Computed values

formula & symmetry & experiment & functional & cell volume per atom [A^3/atom] \\
\hline
triclinic C21H19N3O4 & P1, triclinic & volume = 9.62 Å³/atom (113 K, diffraction) & r2SCAN+rVV10 & 9.2 \\
monoclinic Co5Y8 & P21/c, monoclinic & volume = 23.95 Å³/atom (diffraction) & r2SCAN meta-GGA & 23.9 \\
YSc2Ru3 & P4/mmm & - & r2SCAN meta-GGA & 17.3 \\
rhombohedral AlCuRu2Sc4 & R-3m, rhombohedral & - & r2SCAN meta-GGA & 17.1 \\
monoclinic Cl6Fr3U & P21/c, monoclinic & - & r2SCAN+U & 42.3 \\
monoclinic BrClHg2S & C2/m, monoclinic & - & r2SCAN+rVV10 & 28.1 \\
ScTi5 & C2/c & - & r2SCAN meta-GGA & 18.0 \\
monoclinic AuGaLaNi3 & P2/m, monoclinic & - & r2SCAN meta-GGA & 16.0 \\